Calculated properties

According to PBEsol, PdAuSn4 (P4/mmm) (remark: without LO-TO splitting) has a highest-frequency Γ mode without LO–TO splitting of 154 cm^-1.

At the HSE12 level, L12 HfIr3 (under an applied pressure of 2 GPa) (remark: without LO-TO splitting) shows a highest-frequency Γ mode without LO–TO splitting of 185 cm^-1.

According to PBEsol, BaAs2N (C2/m) (remark: without LO-TO splitting) has a highest-frequency Γ mode without LO–TO splitting of 811 cm^-1.

According to PBEsol, Ba3MgAg2 (P4/mmm) (remark: without LO-TO splitting) has a highest-frequency Γ mode without LO–TO splitting of 149 cm^-1.

According to PBEsol, Mn2Co4Al3In3 (I4/mmm) (remark: without LO-TO splitting) has a highest-frequency Γ mode without LO–TO splitting of 307 cm^-1.

At the r2SCAN level, Co2ZnSn (Fm-3m) (remark: without LO-TO splitting) shows a highest-frequency Γ mode without LO–TO splitting of 229 cm^-1.

At the HSEsol level, Tl2CdF4 (I4/mmm) (remark: without LO-TO splitting) shows a highest-frequency Γ mode without LO–TO splitting of 422 cm^-1.

According to PBEsol, InGa2NAs2 (Imm2) (+3.38% shear strain between [100] and [001]) (remark: without LO-TO splitting) has a highest-frequency Γ mode without LO–TO splitting of 435 cm^-1.

According to HSE06, Ga2Al3P2Sb3 (R3m) (at 6 GPa) (remark: without LO-TO splitting) has a highest-frequency Γ mode without LO–TO splitting of 414 cm^-1.

According to LDA, HfTa3CN3 (Pm-3m) (remark: without LO-TO splitting) has a highest-frequency Γ mode without LO–TO splitting of 602 cm^-1.

Measurements on unstrained ZnGeAs2 (I-42d) find a highest zone-centre phonon of 276 cm⁻¹ (room-temperature micro-Raman). At the r2SCAN level, chalcopyrite ZnGeAs2 (biaxially strained by +1.2% in the (110) plane) (remark: without LO-TO splitting) shows a highest-frequency Γ mode without LO–TO splitting of 268 cm^-1.

According to PET-OMat-S (machine-learned potential), SrIrZnGa (R3m) (remark: without LO-TO splitting) has a highest-frequency Γ mode without LO–TO splitting of 215 cm^-1.

At the PET-OMAD-S (machine-learned potential) level, ordered In0.8Al0.2Sb (R3m) (remark: without LO-TO splitting) shows a highest-frequency Γ mode without LO–TO splitting of 306 cm^-1.

According to PBEsol, Ti2VPd3Ge3 (Amm2) (remark: not the ground state; doubtful; without LO-TO splitting) has a highest-frequency Γ mode without LO–TO splitting of 274 cm^-1.

According to HSE06, In2B2N3As (Pmm2) (remark: without LO-TO splitting) has a highest-frequency Γ mode without LO–TO splitting of 904 cm^-1.

At the PBEsol level, NbRuIrCu (Pmmm) (remark: without LO-TO splitting) shows a highest-frequency Γ mode without LO–TO splitting of 227 cm^-1.

Experimentally, BeTe (F-43m) has a highest zone-centre phonon of 461 cm⁻¹ (film, Raman scattering). According to MACE-MPA-0+D3(BJ) (machine-learned potential), BeTe (F-43m) (+1.5% shear strain between [110] and [001]) (remark: without LO-TO splitting) has a highest-frequency Γ mode without LO–TO splitting of 483 cm^-1.

According to EAM (force field), Pd2Ni (I4/mmm) (+1% uniaxial strain parallel to [001]) (remark: without LO-TO splitting) has a highest-frequency Γ mode without LO–TO splitting of 225 cm^-1.

At the r2SCAN level, KMgCuS2 (P2/c) (shear strain of +1.5% between the [001] and [010] directions) (remark: without LO-TO splitting) shows a highest-frequency Γ mode without LO–TO splitting of 415 cm^-1.

At the PBEsol level, CaSn2S3 (P-3m1) (on the lattice of CaSn2Se3) (remark: without LO-TO splitting) shows a highest-frequency Γ mode without LO–TO splitting of 225 cm^-1.

According to r2SCAN, LaHfRh2 (P4/mmm) (remark: without LO-TO splitting) has a highest-frequency Γ mode without LO–TO splitting of 171 cm^-1.

According to HSE06, Sr2CuO3 (Immm) (remark: without LO-TO splitting) has a highest-frequency Γ mode without LO–TO splitting of 518 cm^-1.

According to PET-OMat-S (machine-learned potential), La2Cr2O3S2 (I4/mmm) (remark: not the ground state; without LO-TO splitting) has a highest-frequency Γ mode without LO–TO splitting of 512 cm^-1.

According to MACE-MPA-0 (machine-learned potential), ordered GaP0.4As0.6 (I-4m2) (at the lattice parameters of In5P2As3) (remark: without LO-TO splitting) has a highest-frequency Γ mode without LO–TO splitting of 262 cm^-1.

According to PBEsol, NbTa5C6 (P-3m1) (remark: without LO-TO splitting) has a highest-frequency Γ mode without LO–TO splitting of 685 cm^-1.

According to HSE06, Pd2In3 (P-3m1) (+2% uniaxial strain parallel to [11-20]) (remark: doubtful: differences from other cells or methods may come from unequal k-meshes, smearings or other settings; without LO-TO splitting) has a highest-frequency Γ mode without LO–TO splitting of 187 cm^-1.

According to LDA, WCr2 (Fd-3m) (remark: without LO-TO splitting) has a highest-frequency Γ mode without LO–TO splitting of 451 cm^-1.

According to EAM (force field), hcp Co (P6_3/mmc) (+2% [1-100] uniaxial strain, lateral dimensions fixed) (remark: without LO-TO splitting) has a highest-frequency Γ mode without LO–TO splitting of 349 cm^-1.

According to MACE-MPA-0 (machine-learned potential), SrMg2Cu2 (I4/mmm) (remark: without LO-TO splitting) has a highest-frequency Γ mode without LO–TO splitting of 238 cm^-1.

According to optPBE-vdW, cubic perovskite SrSiO3 (remark: without LO-TO splitting) has a highest-frequency Γ mode without LO–TO splitting of 595 cm^-1.

At the PBEsol level, TaPtAl (F-43m) (remark: without LO-TO splitting) shows a highest-frequency Γ mode without LO–TO splitting of 292 cm^-1.

At the r2SCAN level, V3Zn6Al2Ga (C2/m) (remark: without LO-TO splitting) shows a highest-frequency Γ mode without LO–TO splitting of 355 cm^-1.